{"compound": "Sr2NiTeO6", "space_group": "I4/m", "system": "-1% uniaxial strain along [001]", "method": "PBE", "remark": "not the ground state", "volume [A^3/atom]": 12.7, "observed": "unstrained Sr2NiTeO6 (C2/m): volume 12.34 Å³/atom (diffraction)"}
{"compound": "CuAu-ordered GaAlN2", "method": "PET-OMAD-S (machine-learned potential)", "volume [A^3/atom]": 10.9}
{"compound": "Cr1 Mo1 N5 W3", "space_group": "P3m1", "system": "ε_[0001] = -1%, uniaxial", "method": "PBEsol", "volume [A^3/atom]": 9.6}
{"compound": "hcp Mg", "space_group": "P63/mmc", "method": "PBEsol", "volume [A^3/atom]": 22.5, "observed": "volume 23.24 Å³/atom (diffraction)"}
{"compound": "perovskite SrTaNO2", "space_group": "I4/mcm", "system": "biaxial ε∥ = +3%, (100) plane", "method": "PET-OMat-S (machine-learned potential)", "volume [A^3/atom]": 13.8}
{"compound": "MoVSe4", "space_group": "P-6m2", "method": "PBE+D3(BJ)", "volume [A^3/atom]": 19.5}
{"compound": "C1 In2 Te1", "space_group": "R3m", "system": "ε_[0001] = +0.75%, uniaxial", "method": "PBE", "volume [A^3/atom]": 25.6}
{"compound": "Ni3 Ru3 Ti1 W1", "space_group": "Pmm2", "system": "biaxial ε∥ = +4.5%, (100) plane", "method": "PBEsol", "volume [A^3/atom]": 13.1}
{"compound": "niobium nitride", "space_group": "P63mc", "method": "LDA", "volume [A^3/atom]": 12.7, "observed": "NbN (Fm-3m): volume 10.52 Å³/atom (diffraction)"}
{"compound": "titanium nitride", "system": "biaxial ε∥ = +1.5%, (001) plane", "method": "LDA", "volume [A^3/atom]": 9.4, "observed": "unstrained TiN (Fm-3m): volume 9.51 Å³/atom (diffraction)"}
{"compound": "Ba2 O9 Sn3 Sr1", "space_group": "P4/mmm", "method": "PBE", "volume [A^3/atom]": 14.3}
{"compound": "Al2 Ge2 O5", "space_group": "P-3m1", "method": "rev-vdW-DF2", "volume [A^3/atom]": 11.2}
{"compound": "alpha-manganese sulfide", "method": "r²SCAN", "remark": "not the ground state", "volume [A^3/atom]": 17.8, "observed": "volume 17.82 Å³/atom (diffraction)"}
{"compound": "ZrNb4VN6", "space_group": "P3m1", "system": "at 8 GPa", "method": "PET-OMat-S (machine-learned potential)", "volume [A^3/atom]": 10.6}
{"compound": "CsAs4F13", "space_group": "I-4", "method": "r²SCAN", "volume [A^3/atom]": 16.9, "observed": "volume 17.10 Å³/atom (200 K, diffraction)"}
{"compound": "Al2 As1 Sb1", "space_group": "P-4m2", "method": "PBEsol", "volume [A^3/atom]": 26.0}
{"compound": "Cu2ZnSnS4", "space_group": "I-42m", "system": "+1.6% uniaxial strain along [001]", "method": "MACE-MPA-0+D3(BJ) (machine-learned potential)", "volume [A^3/atom]": 19.7, "observed": "unstrained Cu2ZnSnS4 (I-4): volume 20.02 Å³/atom (293 K, diffraction)"}
{"compound": "indium niobate", "space_group": "Pban", "method": "PBE", "volume [A^3/atom]": 11.8, "observed": "InNbO4 (P2/c): volume 11.96 Å³/atom (diffraction)"}
{"compound": "HfO2", "space_group": "P42/nmc", "method": "PBEsol", "volume [A^3/atom]": 10.8, "observed": "HfO2 (P21/c): volume 11.53 Å³/atom (diffraction)"}
{"compound": "Se8 Sn3 Zr1", "space_group": "P-3m1", "system": "biaxial ε∥ = -0.75%, (0001) plane", "method": "rVV10", "volume [A^3/atom]": 26.6}
{"compound": "TiMoS4", "space_group": "P-6m2", "system": "-0.5% uniaxial strain along [1-100]", "method": "rev-vdW-DF2", "volume [A^3/atom]": 18.3}
{"compound": "PbSiCSn", "space_group": "P3m1", "method": "PBE", "volume [A^3/atom]": 20.1}
{"compound": "cubic perovskite cesium germanium iodide", "method": "AM05", "volume [A^3/atom]": 41.8, "observed": "CsGeI3 (R3m): volume 42.79 Å³/atom (293 K, diffraction)"}
{"compound": "Ga2AlSb3", "space_group": "I-4m2", "method": "PET-OMAD-S+D3(BJ) (machine-learned potential)", "volume [A^3/atom]": 27.7}
{"compound": "Fe1 O7 Rb2 V2", "space_group": "P-421m", "method": "PBE+U", "volume [A^3/atom]": 19.2}
{"compound": "KLaHfNbO6", "space_group": "F-43m", "system": "at 4.5 GPa", "method": "PET-MAD-S 1.6 (machine-learned potential)", "volume [A^3/atom]": 13.1}
{"compound": "iron diboride", "space_group": "Pnma", "system": "biaxial ε∥ = -2%, (010) plane", "method": "PBEsol", "volume [A^3/atom]": 6.8, "observed": "unstrained FeB2 (P6/mmm): volume 8.12 Å³/atom (diffraction)"}
{"compound": "hexagonal zinc sulfide", "system": "wurtzite input cell", "method": "Stillinger-Weber (force field)", "volume [A^3/atom]": 19.7, "observed": "volume 19.81 Å³/atom (diffraction)"}
{"compound": "Cs1 F6 Ni1 Rb2", "space_group": "R-3", "method": "PBE+U", "volume [A^3/atom]": 20.3}
{"compound": "lead titanate", "space_group": "R3m", "system": "ε_[0001] = +2%, uniaxial", "method": "PBE", "volume [A^3/atom]": 13.1, "observed": "unstrained PbTiO3 (P4mm): volume 12.67 Å³/atom (158 K, diffraction)"}
{"compound": "Mg1 O4 Si1 Zn1", "space_group": "Imma", "system": "ε_[001] = -1.2%, uniaxial", "method": "SevenNet-0 (machine-learned potential)", "volume [A^3/atom]": 9.8}
{"compound": "Ge6 S5 Se1", "space_group": "P-3m1", "method": "PET-OMAD-S (machine-learned potential)", "volume [A^3/atom]": 19.4}